Calculated properties

1. Ag$_{4}$Zr (Immm, no. 71): PBEsol volume 17.5 Å3/atom
2. ordered Ti$_{4}$Al$_{2.5}$Ga$_{0.5}$ (Immm, no. 71): PBEsol volume 15.8 Å3/atom
3. PdTi$_{2}$S$_{6}$ (P-1, no. 2): r²SCAN+D3(BJ) volume 19.1 Å3/atom
4. Ni$_{4}$AuZr (F-43m, no. 216): PBEsol volume 12.8 Å3/atom
5. SrW6S8 (R-3): r2SCAN (remark: doubtful: the cell's symmetry or starting geometry may have kept it from a lower structure) volume 19.3 Å3/atom
6. Zn$_{5}$VHf$_{6}$ (Cmmm, no. 65): SevenNet-0 (machine-learned potential) volume 17.9 Å3/atom
7. SnInAg$_{2}$Au$_{8}$ (C2/m, no. 12): r2SCAN volume 18.3 Å3/atom
8. HfWTe$_{3}$S (Cm, no. 8): BEEF-vdW volume 27.2 Å3/atom
9. antifluorite Rb$_{2}$O (Fm-3m, no. 225): r²SCAN+SOC volume 25.6 Å3/atom [expt.: volume 25.52 Å³/atom (diffraction)]
10. Co$_{3}$SiGe$_{3}$ (Cm, no. 8): SevenNet-0 (machine-learned potential) volume 13.8 Å3/atom
11. CdMg$_{2}$CaSe$_{4}$ (I4/mmm, no. 139): PET-MAD-S 1.6 (machine-learned potential) volume 22.7 Å3/atom
12. fluorite-type NpH$_{2}$: CHGNet 0.3.0 (machine-learned potential) (remark: not the ground state) volume 12.0 Å3/atom
13. CuSr (R-3m, no. 166): r2SCAN volume 31.3 Å3/atom
14. GaNiPtRh (F-43m, no. 216): PET-OMat-S (machine-learned potential) volume 13.7 Å3/atom
15. AlAgTe$_{2}$ (P-4m2, no. 115): r2SCAN volume 30.7 Å3/atom [expt.: AlAgTe2 (I-42d): volume 29.31 Å³/atom (diffraction)]
16. Zn$_{3}$AuAgRh (I4/mmm, no. 139): PET-OMAD-S (machine-learned potential) volume 14.5 Å3/atom
17. In$_{2}$AgAuTe$_{4}$ (Fmm2, no. 42): PET-OMAD-S+D3(BJ) (machine-learned potential) volume 31.8 Å3/atom
18. AlPtTa (F-43m, no. 216): PBEsol volume 18.1 Å3/atom
19. CdAt$_{2}$ (R-3m, no. 166): HSE06+D3 volume 39.6 Å3/atom
20. AlInCu$_{2}$S$_{3}$Te (P1, no. 1): HSE06 volume 22.1 Å3/atom
21. RbK2Br3 (P-3m1): PET-MAD-S 1.6 (machine-learned potential) volume 37.9 Å3/atom
22. Sn$_{2}$Pb$_{8}$Se$_{3}$S$_{3}$Te$_{4}$ (Amm2, no. 38): r2SCAN volume 30.8 Å3/atom
23. Zr$_{2}$Hf$_{3}$C$_{2}$N$_{3}$ (I4mm, no. 107): r2SCAN volume 12.1 Å3/atom
24. Sc3Ru2Au (P4/mmm): SevenNet-0 (machine-learned potential) volume 17.7 Å3/atom